| Crystal | Symmetry | Case | Functional | Result | expt. |
|---|---|---|---|---|---|
| β-Si3N4 | P63/m, #176 | (0001) surface plane, 5.8 Å film | HSE06@PBE | ionization potential 7.07 eV | - |
| B1 MgS | - | - | LDA | atomic volume 17.1 Å³/atom | volume 17.61 Å³/atom (diffraction) |